Simulation summary

GGA-PBE predicts that Ru2 Ta1 Ti1 [P4/mmm] (remark: doubtful: it includes the strain energy of another functional's geometry) has a ΔH$_f$ of -0.51 eV/atom.
WC predicts that C2 Hf1 Nb1 [P4/mmm] has a V/N of 11.6 Å³ per atom.
GGA-PBEsol predicts that Co1 Ge1 Ni1 Si1 [P2$_1$] (biaxial ε$_∥$ = -1.5%, (100) plane) has a density of states at the Fermi level of 0.453 states/eV per atom, an E$_{strain}$ of 4.716 meV atom⁻¹ and a half-trace of the in-plane stress tensor (compression negative) of -4.364 GPa.
r²SCAN gives Al3 Ru1 Sc4 [Im$\bar{3}$m] a DOS within ~0.2 eV of E$_F$ of 0.564 states/eV per atom, a Voigt–Reuss–Hill shear modulus of 62.00 GPa, an E$_{VRH}$ of 154.1 GPa, an elastic tensor component C$_{11}$ of 138.7 GPa, an elastic tensor component C$_{12}$ of 80.26 GPa and an elastic tensor component C$_{44}$ of 102.0 GPa.
GGA-PBE predicts that δ-TiH2 [Fm-3m] has an avg. Fermi velocity v$_F$ of 1.898 10⁵ m/s.
r²SCAN gives Nb1 S3 Se2 Ta2 Te3 W1 [P3m1] (biaxial ε$_∥$ = -2%, (0001) plane) a calculated E$_g$ of 0.00 eV.
GGA-PBEsol predicts that Ga1 O3 Ti1 [R3c] (with the lattice vectors of TiInO$_3$) has a DOS within ~0.2 eV of E$_F$ of 0.448 states/eV per atom, a spin polarization around the Fermi energy of 61.12 % and a maximum atom-resolved spin moment of 0.527 μ_B.
r²SCAN gives KBiO2 [R-3m] (at 2.5 GPa) a V/N of 16.9 Å³ per atom. When KBiO2 (C2/c) at ambient pressure is measured, the volume is 18.92 Å³/atom (diffraction).
LDA predicts that Cd2SSe [Pmn21] (+2.4% shear strain between [100] and [010]) has an E$_{strain}$ of 0.736 meV atom⁻¹ and a shear stress τ of 0.388 GPa.
GGA-PBEsol gives Ir1 O2 [Pa$\bar{3}$] (biaxial ε$_∥$ = +1%, (111) plane) a lowest zone-center optical phonon frequency (negative if imaginary) of 185.2 cm-1.
SevenNet-0 (machine-learned potential) predicts that Bi1 O6 Pb2 Y1 [P4/mmm] has a ΔH$_f$ of -1.51 eV/atom.
LDA gives O6 Ru1 Sn1 Sr2 [C2/m] (biaxial ε$_∥$ = +1%, (100) plane) a DOS within ~0.2 eV of E$_F$ of 0.499 states/eV per atom, a spin polarization around the Fermi energy of -96.83 % and a maximum atom-resolved spin moment of 1.317 μ_B.
GGA-PBEsol predicts that Ge1 Si1 Ti2 [P4/mmm] (at p = 8 GPa) (remark: doubtful) has an avg. Fermi velocity v$_F$ of 3.818 10⁵ m/s.
RPBE predicts that an atomically thin sheet of C3 Ge2 Pb1 (biaxially strained in plane by +4.8%) has a DOS within ~0.2 eV of E$_F$ of 0.152 states/eV per atom.
HSE06@PBE gives Ba1 Hf2 O6 Sr1 [P4/mmm] a calculated E$_g$ of 5.45 eV.
optB88-vdW predicts that O8 Si1 Ti3 [C2/m] (with the lattice vectors of Sn$_3$SiO$_8$) has a hole conductivity effective mass (directional harmonic mean) of 2.192 mₑ.